[DFT-LDA] Pt3Ag2Cu (P-3m1, trigonal): formation energy from the elements = -0.08 eV per atom
[RPA@r2SCAN] BaTaNO2 (P4mm, tetragonal): formation energy from the elements = -2.56 eV per atom
[BEEF-vdW] Y2Sc2AlN5 (R3m, rhombohedral): formation energy from the elements = -1.56 eV per atom
[PET-OMat-S (machine-learned potential)] Pd2AgGa2 (P-3m1, trigonal): formation energy from the elements = -0.36 eV per atom
[r2SCAN+D3(BJ)] ordered Sb2Se1.5Te1.5 (Cm, monoclinic): formation energy from the elements = -0.21 eV per atom
[TM] Cd2Mg2S3Se (Pmm2, orthorhombic): formation energy from the elements = -1.00 eV per atom
[r2SCAN+rVV10] Be2HgZnTe4 (Pmm2): formation energy from the elements = -0.36 eV per atom
[HSE06 hybrid DFT] LaBiO4 (C2/c, monoclinic): formation energy from the elements = -1.97 eV per atom
[PET-OMat-S (machine-learned potential)] Cs2CaCl2I2 (I4/mmm, tetragonal): formation energy from the elements = -2.08 eV per atom
[LAK] CsNaHgSe2 (I-4m2, tetragonal): formation energy from the elements = -0.90 eV per atom
[r2SCAN meta-GGA] VNbW2C2 (Pm): formation energy from the elements = -0.34 eV per atom
[LAK] TiPtAu2 (P4/mmm, tetragonal) (remark: doubtful: it relaxed to a cell whose proportions differ from the given one's by over 8%): formation energy from the elements = -0.26 eV per atom
[MACE-MPA-0 (machine-learned potential)] NbNi2 (Cmcm): formation energy from the elements = -0.26 eV per atom
[DFT-LDA] Pb3Ge7 (R3m): formation energy from the elements = 0.19 eV per atom
[SOGGA11] SrAgZn2Ga (Imm2, orthorhombic): formation energy from the elements = -0.30 eV per atom
[mBEEF] Ca2LaNbO6 (R-3, rhombohedral): formation energy from the elements = -3.31 eV per atom
[HSE06 hybrid DFT] Bi3GaO (Pm-3m): formation energy from the elements = 0.08 eV per atom
[SCAN+rVV10] selenium dioxide (Aea2, orthorhombic): formation energy from the elements = -0.65 eV per atom; vs experiment: SeO2 (P42/mbc): formation enthalpy -230.1 kJ/mol (298 K)
[rev-vdW-DF2] Ni2CuAl (I4/mmm, tetragonal): formation energy from the elements = -0.40 eV per atom; vs experiment: Ni2CuAl (alloy, Pm-3m): formation enthalpy -155.6 kJ/mol, or -0.4032 eV/atom (high-temperature direct reaction calorimetry)
[r2SCAN meta-GGA] Al2RuGa3 (R-3m, rhombohedral): formation energy from the elements = -0.04 eV per atom
[OFR2] FePd3 (I4/mmm, tetragonal) (remark: doubtful: it includes the strain energy of another functional's geometry): formation energy from the elements = -0.08 eV per atom; vs experiment: FePd3 (Pm-3m): formation enthalpy -63.99 kJ/mol (high-temperature direct synthesis calorimetry)
[r2SCAN meta-GGA] wurtzite-stannite CZTS: formation energy from the elements = -0.58 eV per atom; vs experiment: Cu2ZnSnS4 (I-4): formation enthalpy -467.6 kJ/mol
[DFT (PBEsol)] W5Ti3 (Pm, monoclinic): formation energy from the elements = 0.05 eV per atom
[DFT (PBEsol)] ZrNiSi (P63mc, hexagonal): formation energy from the elements = -0.93 eV per atom
[r2SCAN meta-GGA] CaY2S3O (Cm, monoclinic): formation energy from the elements = -2.72 eV per atom
[r2SCAN meta-GGA] Nb4B2SnO (P-6m2, hexagonal): formation energy from the elements = -0.86 eV per atom
[DFT (PBEsol)] Sr2Zn3Ge (Pmm2, orthorhombic): formation energy from the elements = -0.35 eV per atom
[r2SCAN meta-GGA] Zr3CoPtNiAl3 (P-6, hexagonal): formation energy from the elements = -0.80 eV per atom
[DFT (PBEsol)] Mg2AuN (R-3m, rhombohedral): formation energy from the elements = -0.60 eV per atom
[SOGGA] AlZrZnSn (Pmmm, orthorhombic): formation energy from the elements = -0.38 eV per atom
[r2SCAN meta-GGA] InLaYAl (F-43m, cubic): formation energy from the elements = -0.51 eV per atom
[DFT (PBEsol)] BaSrS2O8 (P-3m1, trigonal): formation energy from the elements = -2.30 eV per atom